Formula & Symmetry & System & experiment & Theory & Remark & Result \\
\hline
B$_4$MoV & P6/mmm, hexagonal & - & - & PET-MAD-S 1.6 (machine-learned potential) & - & lowest zone-center optical phonon frequency (negative if imaginary) 75.22 1/cm \\
Ta4Nb2C5N & Cm & - & - & PBEsol & - & speed of sound (longitudinal, polycrystalline) 6.515 km s⁻¹; transverse sound velocity v$_t$ of the polycrystalline aggregate 3.577 km s⁻¹; θ$_D$ from elastic constants 530.6 K \\
Co$_2$Mg$_3$NiPt$_6$ & C2/m, monoclinic & - & - & PBEsol & - & magnetization M 0.41 μ_B/atom \\
STe$_5$Zn$_6$ & Cm, monoclinic & biaxially strained by +2% in the (001) plane & - & PET-MAD-S 1.6+D3(BJ) (machine-learned potential) & - & strain-induced change in total energy 6.471 meV/atom; average in-plane stress (tensile positive) 1.915 GPa \\
PbZnSe2 & Pmn21 & - & - & mBJ & - & direction-averaged hole mass m$_h$ (harmonic mean) 0.810 m_0 \\
AlAuO$_2$ & Pna2$_1$, orthorhombic & - & - & OFR2 & - & average electron effective mass 1.47 m_0 \\
ordered Sn$_{0.125}$Si$_{0.875}$ & P$\bar{4}$3m, cubic & - & - & PBEsol & - & cell volume per atom 21.6 Å3/atom \\
W2Mo3C5 & P-6m2 & - & - & MACE-MPA-0 (machine-learned potential) & - & formation energy from the elements -0.11 eV/atom \\
CuRhTe$_4$ & P2/m, monoclinic & P = 4 GPa & - & HSE06 & without LO-TO splitting & ω$_{max}$(Γ) 238 1/cm \\
ordered In$_{0.5}$Al$_{0.5}$Sb$_{0.25}$As$_{0.75}$ & P$\bar{4}$m2, tetragonal & - & - & HSE06 & - & cell volume per atom 27.0 Å3/atom \\
NiPdTi$_5$V & Pmm2, orthorhombic & biaxially strained by +1.5% in the (100) plane & - & PET-OMat-S (machine-learned potential) & - & lowest zone-center optical phonon frequency (negative if imaginary) 129.8 1/cm \\
Sc2InAlN4 & R3m & - & - & r2SCAN+rVV10 & - & direction-averaged hole mass m$_h$ (harmonic mean) 0.628 m_0 \\
ordered Zn$_{0.5}$Hg$_{0.5}$Se & Cm, monoclinic & - & - & LAK & - & calculated bandgap energy 0.70 eV \\
Ag2ZnSiS4 & Pc & -1.5% biaxial strain in the (010) plane & - & r2SCAN & - & cell volume per atom 20.6 Å3/atom \\
MgPb$_2$S$_4$Sn & C2/m, monoclinic & P = 3 GPa & - & MACE-MPA-0 (machine-learned potential) & - & cell volume per atom 23.1 Å3/atom \\
HgMg$_2$Te$_6$Zn$_3$ & P3m1, trigonal & - & - & PBEsol & - & direction-averaged hole mass m$_h$ (harmonic mean) 0.202 m_0; G$_{Hill}$ 16.32 GPa; VRH Young's modulus 43.46 GPa; elastic stiffness constant C$_{11}$ 65.84 GPa; elastic stiffness constant C$_{12}$ 32.70 GPa \\
KScSe$_2$ & R3m, rhombohedral & - & - & r2SCAN & - & mean clamped-ion dielectric constant 5.742; polarization-averaged long-wavelength refractive index 2.396 \\
ScAl4N5 & I4/m & - & Sc0.2Al0.8N (alloy, P63mc): static permittivity = 14.7 (film, along c, capacitance-voltage at 500 kHz) & PBEsol & - & ε$_s$ 27.4 \\
CuHfNiRh & Pmmm, orthorhombic & - & - & HSEsol & - & density of electronic states g(E) within roughly 0.2 eV on either side of the Fermi level 0.229 states/eV per atom; average Fermi velocity 3.450 10⁵ m/s \\
AuPd$_2$V & P4/mmm, tetragonal & - & - & r2SCAN+rVV10 & doubtful: it includes the strain energy of another functional's geometry & formation energy from the elements -0.22 eV/atom \\
ordered Hf$_{0.5}$Ti$_{1.5}$SnC$_3$ & P3m1, trigonal & - & - & OFR2 & - & calculated bandgap energy 0.98 eV \\
La$_6$SSb$_3$Se$_2$ & C2/m, monoclinic & uniaxially strained by +3% along [010], zero transverse strain & - & CHGNet 0.3.0 (machine-learned potential) & - & strain-induced change in total energy 7.318 meV/atom; tension-positive uniaxial stress 2.341 GPa \\
AuF$_6$Sb & R$\bar{3}$, rhombohedral & - & - & GW (G0W0 from r2SCAN) & - & calculated minimum direct energy gap 2.940 eV \\
BN & P-6m2 & -4.5% uniaxial strain along [1-100] & unstrained BN (P-6m2): optical gap = 6.04 eV (deep-UV cryogenic micro-photoluminescence of the exciton) & HSE06 & - & calculated bandgap energy 5.63 eV \\